Computed values

When TiPtAg (I4mm) is calculated with HISS, the density of states N(E) averaged over approximately E_F ± 0.2 eV is 0.267 states/eV per atom and the mean Fermi speed is 5.996 10⁵ m/s.
When cubic ordered Ba0.5Sr0.5FeC3 (No. 225) is calculated with DFT (r2SCAN) (remark: doubtful; without LO-TO splitting), the ω_max(Γ) is 533 1/cm.
We ran hybrid DFT (HSE06) on hexagonal LiVTe2 (No. 194) and found that its calculated direct band gap is 0.628 eV.
When tetragonal Sc2CoGa (No. 123) is calculated with DFT (PBEsol), the calculated energy gap is 0.00 eV.
When rhombohedral ordered TiPtSn0.5Si0.5 (No. 160) is calculated with DFT (PBEsol), the Debye characteristic temperature from elastic data is 332.7 K.
We ran hybrid DFT (HSE06) on AgLa2Y (I-4m2) and found that its mean atomic volume is 30.8 Å³ per atom.
We ran DFT (PBEsol) on orthorhombic ordered KLi2As0.5Sb0.5 (No. 25) and found that its hole conductivity effective mass (directional harmonic mean) is 0.346 mₑ, its modulus of rigidity (Hill average) is 12.33 GPa, its aggregate Young's modulus Y (VRH) is 30.48 GPa, its Poisson's ratio (Hill) is 0.236 and its polycrystalline longitudinal elastic wave velocity v_l is 3.757 km s⁻¹.
When trigonal Ca2In2S5 (No. 164) (-0.8% biaxial strain in the (0001) plane) is calculated with DFT-LDA, the mean atomic volume is 23.6 Å³ per atom.
We ran r2SCAN+D3(BJ) on monoclinic WSeTe (No. 6) and found that its calculated direct band gap is 1.371 eV.
When rhombohedral ordered AgIn1.5Al1.5 (No. 155) is calculated with DFT (r2SCAN) (remark: doubtful), the density of states N(E) averaged over approximately E_F ± 0.2 eV is 0.354 states/eV per atom.
When LaYS2 (R3m) is calculated with PET-OMat-S (machine-learned potential), the elastic modulus C44 is 57.95 GPa, the Poisson's ratio (Hill) is 0.264, the polycrystalline longitudinal elastic wave velocity v_l is 5.209 km s⁻¹, the polycrystalline transverse sound velocity is 2.949 km s⁻¹ and the Debye characteristic temperature from elastic data is 340.5 K.
When Ca7MgSi4 (P-43m) is calculated with hybrid DFT (HSE06), the mean atomic volume is 29.5 Å³ per atom.
When monoclinic ordered Sc0.5In0.5N (No. 12) is calculated with DFT (r2SCAN), the frequency of the lowest Γ-point optical mode (negative values denote imaginary frequencies) is 126.9 1/cm, the average lattice thermal conductivity at 300 K is 11.02 W m-1 K-1 and the isotropic average of the lattice thermal conductivity tensor at 300 K in the absence of isotopic disorder is 11.03 W m-1 K-1.
We ran PET-OMAD-S (machine-learned potential) on orthorhombic In2GaBAs4 (No. 25) and found that its mean atomic volume is 22.7 Å³ per atom.
We ran PET-OMat-S (machine-learned potential) on Au3Ag2Sn (R32) and found that its bulk elastic modulus is 96 GPa.
We ran hybrid DFT (HSE06) on Cd4Mg2STe5 (P3m1) and found that its formation energy from the elements is -0.76 eV atom⁻¹.
We ran DFT (r2SCAN) on cubic MgTiRhIn (No. 216) and found that its electron effective mass m* is 1.22 mₑ.
We ran DFT (PBEsol) on rhombohedral Hg3Sn2Se2Te3 (No. 160) and found that its density of states N(E) averaged over approximately E_F ± 0.2 eV is 0.333 states/eV per atom.
We ran DFT-LDA on Mg2Cu6C (Fm-3m) (remark: doubtful) and found that its density of states N(E) averaged over approximately E_F ± 0.2 eV is 0.327 states/eV per atom.
When IrPdCuAl (F-43m) is calculated with r2SCAN+rVV10, the density of states N(E) averaged over approximately E_F ± 0.2 eV is 0.353 states/eV per atom and the mean Fermi speed is 5.772 10⁵ m/s.
When niggliite (PtSn) is calculated with SG4, the mean atomic volume is 19.9 Å³ per atom. In experiments on it, the volume is 19.78 Å³/atom (diffraction).
When monoclinic HfSnS3Se (No. 6) is calculated with GW (G₀W₀@HSE06), the calculated direct band gap is 1.983 eV.
When triclinic SnPbW2S8 (No. 1) is calculated with r2SCAN+rVV10, the bulk elastic modulus is 30 GPa.
When tetragonal NbAuAl (No. 107) is calculated with DFT (PBEsol), the Debye characteristic temperature from elastic data is 318.1 K.